Benchmark for Sr2Ge (Pnma)

Volume: calculated: HSE06+D3 31.6 Å³/atom; DFT (PBEsol) 32.54 Å³/atom; PET-OMAD-S (machine-learned potential) 32.31 Å³/atom; vdW-DF-cx 32.43 Å³/atom | experiment: 33.67 Å³/atom (diffraction)